## C2H7AgN6O [P21/c]
r2SCAN+rVV10 results
distance to the next valence band: 0.00 eV

## Ta-Mn-Fe compound TaMnFe [Imma]
r2SCAN meta-GGA results
absorption of a small sphere in water (400 to 700 nm): 11 μm²/μm³
absorption of a small sphere in water (700 to 1350 nm): 2.8 μm²/μm³

## Mg-Zr-Ga compound Mg₃Zr₂Ga₃ [Pmmm]
r2SCAN meta-GGA results
volume: 18.6 Å³/atom

## Mg-Cu-Ga compound Mg₆CuGa [I4/mmm]
r2SCAN meta-GGA results
unscreened plasma energy of free electrons: 7.21 eV
least unscreened plasma energy over polarisations: 7.06 eV
lowest plasmon: 11.85 eV
plasmonic quality −ε1/ε2 at 633 nm: 2.1
sunlight absorbed by an opaque piece: 14 %
daylight through a 10 nm film: 19 %

## Sc₃IrGa₂AlGe₂ [Amm2]
r2SCAN meta-GGA results
states at the Fermi level per eV per atom of its element (Sc 3d): 0.50
states at the Fermi level per eV per atom of its element (Ir 5d): 0.17
states at the Fermi level per eV per atom of its element (Ga 4s): 0.012
states at the Fermi level per eV per atom of its element (Ga 4p): 0.12
states at the Fermi level per eV per atom of its element (Al 3p): 0.10
states at the Fermi level per eV per atom of its element (Ge 4s): 0.009

## Ni3MoO4(TeO3)2 [P212121]
r2SCAN+U results
log moment slope with log volume: 0.03
hydrostatic bulk modulus: 52.1 GPa

## Zr6Ru5Pd [Immm], 99Ru Mössbauer spectrum
r2SCAN meta-GGA results
mean isomer shift against Ru metal: -0.01 mm/s

## Hf-Re-Rh compound Hf₂ReRh [Fm-3m]
r2SCAN meta-GGA results
energy of formation: -0.73 eV/atom

## copper indium disulfide [R3m]
r2SCAN meta-GGA results
electron mass (in the ab plane): 0.10 m_e
electron mass (along c): 0.17 m_e
expt.: CuInS2 (I-42d): electron mass = 0.16 m_e

## Co-Pt-Zn compound Co₂Pt₃Zn [P4/mmm]
r2SCAN meta-GGA results
nearest neighbours (Co–Pt): 2.64 Å
nearest neighbours (Pt–Zn): 2.68 Å

## CsTlAsH [P3m1]
r2SCAN+rVV10 results
calculated band gap: 1.03 eV

## GdWO₄Cl [C2/m]
r2SCAN meta-GGA results
net moment: 0.00 μB/atom

## Ti-Pt-Ga compound Ti₄Pt₂Ga₅ [P2/m]
r2SCAN meta-GGA results
calculated band gap: 0.00 eV

## La2PdZn7 [P-4m2]
r2SCAN meta-GGA results
states at the Fermi level per eV per atom of its element (La 5d): 1.51
states at the Fermi level per eV per atom of its element (La 4f): 0.12
states at the Fermi level per eV per atom of its element (Pd 4d): 0.20
states at the Fermi level per eV per atom of its element (Zn 3d): 0.011

## double perovskite BaYMn₂O₆ [C2/m]
r2SCAN+U results
states at the Fermi level per eV per atom of its element (Ba 5d): 0.004
states at the Fermi level per eV per atom of its element (Y 4d): 0.011
states at the Fermi level per eV per atom of its element (Mn 3d): 0.33
states at the Fermi level per eV per atom of its element (O 2p): 0.080

## barium tin arsenide (BaSn₃As₃) [R-3]
r2SCAN+rVV10 results
mean Bader basin volume (Ba): 28.6 Å³
mean Bader basin volume (Sn): 28.3 Å³
mean Bader basin volume (As): 33.6 Å³

## cerium rhodium phosphide (CeRh₂P₂) [P4/nmm]
r2SCAN meta-GGA results
plasma frequency: 2.13 eV
rms Fermi velocity: 2.22 ×10⁵ m/s
resistivity times mean free path: 27.6 ×10⁻¹⁶ Ω m²
lowest plasma frequency: 2.06 eV
highest plasma frequency: 2.26 eV
resistivity times mean free path along best axis: 24.4 ×10⁻¹⁶ Ω m²

## Pd-Au-Zn compound Pd₂AuZn₃ [P4/mmm]
r2SCAN meta-GGA results
shear modulus: 34.2 GPa
Young's modulus: 95.5 GPa
Poisson ratio: 0.39
density: 11.6 g/cm³
hydrostatic bulk modulus: 150 GPa
universal anisotropy index: 4.5

## Rb₃Mn₂GeBr₉ [P-3m1]
r2SCAN+U+rVV10 results
distance to the next valence band of its spin: 0.79 eV

## Sc-Zn compound Sc₅Zn₂₄ [I-43m]
r2SCAN meta-GGA results
interband ε2 (3 eV): 15
interband ε2 (5 eV): 7.7

## Mg-In-Ga compound Mg₉InGa₂ [P4/mmm]
r2SCAN meta-GGA results
interband ε2 (3 eV): 7.5
interband ε2 (5 eV): 1.2

## Hf-Au-Zn compound Hf₂Au₂Zn₁₅ [R-3m]
r2SCAN meta-GGA results
colour CIELAB (L*): 78
colour CIELAB (a*): 2
colour CIELAB (b*): -1
colour CIELAB (C*): 2

## Ti₂Nb₄Ge₃C₃ [C2/c]
r2SCAN meta-GGA results
nearest neighbours (Ti–C): 2.14 Å
nearest neighbours (Nb–C): 2.18 Å
nearest neighbours (Ti–Ge): 2.69 Å

## MnSe2Br [C2/m]
r2SCAN+rVV10 results
nearest neighbours (Mn–Br): 2.36 Å
nearest neighbours (Se–Se): 2.37 Å
nearest neighbours (Mn–Se): 2.45 Å

## RbLi(NO₃)₂ [C2/c]
r2SCAN meta-GGA results
nearest neighbours (N–O): 1.24 Å
nearest neighbours (Li–O): 1.97 Å
nearest neighbours (Rb–O): 2.93 Å

## elemental phosphorus [Amm2]
HSE06 hybrid DFT results
calculated least direct gap: 1.78 eV
calculated band gap with spin-orbit coupling: 1.53 eV
expt.: P (Cmce): band gap = 0.32 eV (absorption edge from polarised infrared reflection); P (black phosphorus, Cmce): band gap = 0.3 eV (direct)

## barium magnesium silicide (BaMg₂Si₂) [P2₁/m]
r2SCAN meta-GGA results
interband ε2 (0.5 eV): 23
interband ε2 (0.75 eV): 9.3
interband ε2 (1 eV): 7.5
interband ε2 (1.25 eV): 6.8
interband ε2 (1.5 eV): 8.3
interband ε2 (2 eV): 16

## Y₂AsO [Pmmn]
r2SCAN meta-GGA results
plasma frequency: 2.23 eV
rms Fermi velocity: 3.50 ×10⁵ m/s
resistivity times mean free path: 36.4 ×10⁻¹⁶ Ω m²
lowest plasma frequency: 0.26 eV
highest plasma frequency: 3.25 eV
resistivity times mean free path along best axis: 16.8 ×10⁻¹⁶ Ω m²

## lanthanum osmium silicide (LaOs₂Si₂) [I4/mmm]
r2SCAN meta-GGA results
unscreened plasma energy of free electrons: 4.24 eV
least unscreened plasma energy over polarisations: 3.47 eV
lowest plasmon: 16.52 eV
sunlight absorbed by an opaque piece: 52 %
daylight through a 10 nm film: 38 %
width of hyperbolic range: 0.00 eV

## Ti-Co-Zn compound Ti₅CoZn₄ [P4/mmm]
r2SCAN meta-GGA results
mean interband ε2 from 800 to 2500 nm: 32

## SrLa3Te4 [Cmmm]
r2SCAN+rVV10 results
energy of formation: -1.86 eV/atom

## AgCu2MgO2(SeO4)2 [P1]
r2SCAN meta-GGA results
elastic constant (C45): -6.1 GPa
elastic constant (C46): 6.6 GPa
elastic constant (C56): -4.1 GPa